{"compound": "Zr3PtS8", "space_group": "R-3m", "system": "under biaxial strain of -1% in the (11-20) plane", "method": "DFT-PBE", "average volume per atom [Å^3/atom]": 22.4}
{"compound": "NaRuO2", "space_group": "R-3m", "system": "under uniaxial strain of -1.5% in the [0001] direction", "method": "DFT-r2SCAN", "magnetic moment per atom [Bohr magnetons per atom]": 0.25}
{"compound": "Mg3S2Se", "space_group": "I-4m2", "method": "PET-OMat-S (machine-learned potential)", "shear modulus (VRH average) [GPa]": 17.44, "polycrystalline Young's modulus (Hill) [GPa]": 46.92, "C11 [GPa]": 79.42, "C12 [GPa]": 28.36, "C13 [GPa]": 43.81, "C33 [GPa]": 63.19}
{"compound": "Fe7W", "space_group": "Im-3m", "method": "PW91", "magnetic moment per atom [Bohr magnetons per atom]": 1.74}
{"compound": "ordered PbS0.25Se0.75", "space_group": "P4/mmm", "method": "rev-vdW-DF2", "average volume per atom [Å^3/atom]": 28.7}
{"compound": "Bi2Te3", "system": "sheet, -1% biaxial strain in its plane", "method": "HSE03", "calculated direct band gap [eV]": 1.714}
{"compound": "FePtPdNi", "space_group": "Pmmm", "method": "PET-OMat-S (machine-learned potential)", "shear modulus (VRH average) [GPa]": 84.34, "polycrystalline Young's modulus (Hill) [GPa]": 211.0, "ν_VRH": 0.251, "polycrystalline longitudinal elastic wave velocity vl [km s⁻¹]": 4.467, "polycrystalline shear wave velocity [km s⁻¹]": 2.576, "θD from the mean sound velocity [K]": 356.9}
{"compound": "Mg2ZrSnO6", "space_group": "P4/mmm", "method": "MACE-MPA-0 (machine-learned potential)", "lowest optical phonon frequency at Γ (imaginary shown as negative) [1/cm]": -215.6}
{"compound": "WMo3S8", "space_group": "Imm2", "method": "GFN1-xTB (tight binding)", "remark": "doubtful: it relaxed to a cell whose proportions differ from the given one's by over 8%", "CBM effective mass [mₑ]": 0.83}
{"compound": "CdFeBr4", "system": "2D slab", "method": "DFT-PBE", "magnetic moment per atom [Bohr magnetons per atom]": 0.67}
{"compound": "BiSbSeTe2", "system": "sheet, +2% biaxial strain in its plane", "method": "rSCAN", "remark": "doubtful", "ionization energy [eV]": 5.64}
{"compound": "B2NP", "space_group": "R3m", "method": "rev-vdW-DF2", "calculated Eg [eV]": 0.50}
{"compound": "Co3NiSi8", "space_group": "R-3m", "method": "PET-OMat-S (machine-learned potential)", "formation energy from the elements [eV/atom]": -0.44}
{"compound": "RuCoPtSi6", "space_group": "Imm2", "system": "under biaxial strain of +0.75% in the (100) plane", "method": "DFT (LDA)", "electronic DOS in a window of about ±0.2 eV centered on the Fermi energy [states/eV per atom]": 0.251}
{"compound": "MoRuNi2", "space_group": "Pmmm", "method": "DFT (LDA)", "electronic DOS in a window of about ±0.4 eV centered on the Fermi energy [states/eV per atom]": 1.204}
{"compound": "ordered SnS1.5Se0.5", "space_group": "Imm2", "system": "under uniaxial strain of +1.2% in the [100] direction", "method": "DFT-r2SCAN", "average volume per atom [Å^3/atom]": 24.7}
{"compound": "Co2Ni3Si10", "space_group": "R-3m", "system": "under biaxial strain of -1.6% in the (0001) plane", "method": "DFT-PBEsol", "electronic DOS in a window of about ±0.4 eV centered on the Fermi energy [states/eV per atom]": 0.207, "ΔE vs. the undeformed cell [meV atom⁻¹]": 7.494, "average in-plane stress (tensile positive) [GPa]": -6.099}
{"compound": "wurtzite Si0.5Ge0.5", "system": "under biaxial strain of +1.6% in the (10-10) plane", "method": "DFT-PBEsol", "remark": "without LO-TO splitting", "ω_max(Γ) [1/cm]": 401, "measured": "Si0.5Ge0.5 (diamond-type random alloy, Fd-3m): highest zone-centre phonon 490 cm⁻¹ (film, 300 K, Raman scattering)"}
{"compound": "ordered Ta1.5Nb0.5Se5", "space_group": "Pm", "method": "DFT-PBEsol", "D_calc [g/cm³]": 6.144, "nearest-neighbor distance averaged over all atoms [Å]": 2.473, "cell parameter a [Å]": 5.001, "cell length b [Å]": 5.034, "lattice parameter c [Å]": 15.31, "angle β between the conventional lattice vectors a and c [deg]": 90.49}
{"compound": "Tl2SbBi", "space_group": "P4/mmm", "system": "under uniaxial strain of +1% in the [001] direction", "method": "DFT (LDA)", "electronic DOS in a window of about ±0.2 eV centered on the Fermi energy [states/eV per atom]": 0.520, "mean Fermi velocity ⟨vF⟩ [10⁵ m/s]": 6.518, "ΔE vs. the undeformed cell [meV atom⁻¹]": 0.503, "applied uniaxial stress (σ > 0 for tension) [GPa]": 0.271}
{"compound": "Bi2Si3O9", "space_group": "P63/m", "method": "HSE06@PBE", "calculated direct band gap [eV]": 4.826}
{"compound": "In2PBi", "space_group": "R3m", "method": "DFT-PBE", "average volume per atom [Å^3/atom]": 32.9}
{"compound": "TaInS2", "space_group": "P-6m2", "method": "MACE-MPA-0 (machine-learned potential)", "remark": "without LO-TO splitting", "ω_max(Γ) [1/cm]": 367}
{"compound": "MoTiCr2N4", "space_group": "P2/m", "method": "DFT-PBE", "electronic DOS in a window of about ±0.2 eV centered on the Fermi energy [states/eV per atom]": 0.495, "electron spin polarization in an energy window around EF [%]": 19.80, "maximum site-projected spin moment [Bohr magnetons]": 2.245}
{"compound": "Hf2ZrCN2", "space_group": "I4/mmm", "method": "PET-OMat-S (machine-learned potential)", "K0 [GPa]": 241}
{"compound": "NaZnAs", "space_group": "P4/nmm", "system": "under biaxial strain of +1.5% in the (001) plane", "method": "SevenNet-l3i5 (machine-learned potential)", "average volume per atom [Å^3/atom]": 21.2}
{"compound": "Ta6RhPt", "space_group": "P4/mmm", "system": "lattice fixed to that of W6RhPt", "method": "DFT-PBE", "electronic DOS in a window of about ±0.2 eV centered on the Fermi energy [states/eV per atom]": 0.953}
{"compound": "AlB3N4", "space_group": "Pmm2", "method": "GFN1-xTB (tight binding)", "remark": "doubtful: it relaxed to a cell whose proportions differ from the given one's by over 8%", "average volume per atom [Å^3/atom]": 11.6}
{"compound": "vacancy-ordered double perovskite Rb2SnCl6", "space_group": "Fm-3m", "method": "DFT-r2SCAN", "formation energy from the elements [eV/atom]": -1.74, "measured": "formation enthalpy -1529 kJ/mol (single crystal, 298 K)"}
{"compound": "Hf2Zr3C5", "space_group": "R-3m", "system": "+1% biaxial strain in the (10-10) plane", "method": "DFT-PBE", "cell parameter a [Å]": 3.309, "lattice parameter c [Å]": 40.98, "D_calc [g/cm³]": 8.790, "nearest-neighbor distance averaged over all atoms [Å]": 2.340, "smallest first-neighbour distance of hafnium [Å]": 2.330, "d_max from Hf to its first coordination shell [Å]": 2.350}
{"compound": "W2MoSi6", "space_group": "C2/m", "system": "+2.4% uniaxial strain along [001]", "method": "SevenNet-l3i5 (machine-learned potential)", "average volume per atom [Å^3/atom]": 13.7}
{"compound": "SnSiO3", "space_group": "R32", "method": "DFT (LDA)", "remark": "doubtful: the gap is so narrow that the bands may be crossed or inverted", "calculated Eg [eV]": 0.02}